Computed values

HSE06 predicts that Cu2CoAl2 [I4/mmm, #139] has a net spin moment of 0.41 μB per atom.

HSE06 predicts that palmierite-type Ba3Nb2O8 [R-3m, #166] (at 4.5 GPa) has a cell length a of 5.929 Å, a unit-cell parameter c of 21.11 Å, a D_calc of 5.628 g/cm3, a mean distance to the closest neighbouring atom of 2.005 Å, a smallest first-neighbour distance of niobium of 1.821 Å and a d_max from Nb to its first coordination shell of 1.832 Å. When Ba3Nb2O8 (R-3m) at ambient pressure is measured, a = 6.048, c = 21.289 Å (diffraction).

r²SCAN gives V7Co [I4/mmm, #139] a B_0 of 207 GPa.

r²SCAN+rVV10 gives FeSnPb [Ima2, #46] (spins alternating (100) planes) a calculated band-gap energy of 0.00 eV.

PBEsol predicts that InBr [Cmcm, #63] (remark: without LO-TO splitting) has a highest-frequency Γ mode without LO–TO splitting of 102 1/cm.

rSCAN gives Nb4GaC2P [P-6m2, #187] (at 1.5 GPa) a N(E) within ~0.2 eV of E_F of 0.357 states/eV per atom.

PBEsol predicts that SrVSb2 [R-3m, #166] has an E_f of -0.36 eV/atom.

PET-MAD-S 1.6 (machine-learned potential) predicts that V3Zn2 [I4/mmm, #139] has a lowest optical phonon frequency at Γ (imaginary shown as negative) of 87.83 1/cm.

HSE12s gives CsCuAs [C2/m, #12] (-1.5% biaxial strain in the (100) plane) a calculated band-gap energy of 0.00 eV.

PET-OMAD-S (machine-learned potential) gives Ag6Ge2O7 [P21, #4] (+2% uniaxial strain along [001]) a strain energy per atom of 0.343 meV/atom and a σ_uniaxial (tensile > 0) of 0.450 GPa.

PBEsol predicts that monoclinic KO3Cl has a static dielectric constant of 5.1. In the lab, it shows a static permittivity of 5.1 (298 K, at 60 MHz).

HSE06 predicts that Cd2Be3S5 [I-4m2, #119] has an effective mass of electrons of 0.27 m₀.

TASK predicts that Rb4IrS4 [C2/m, #12] (remark: not the ground state) has a largest local magnetic moment (spin contribution) of 1.579 Bohr magnetons.

Stillinger-Weber (force field) predicts that Cd5Zn2Se7 [R3m] (+0.5% biaxial strain in the (0001) plane) has a V/N of 26.3 A^3/atom.

r²SCAN+D3(BJ)-ATM predicts that Nb2Pd2GeSi [Pmc21, #26] has a N(E) within ~0.4 eV of E_F of 0.535 states/eV per atom.

r²SCAN+D3(BJ) predicts that HfZr2STe5 [Cm, #8] (+0.5% biaxial strain in the (001) plane) has a V/N of 29.9 A^3/atom.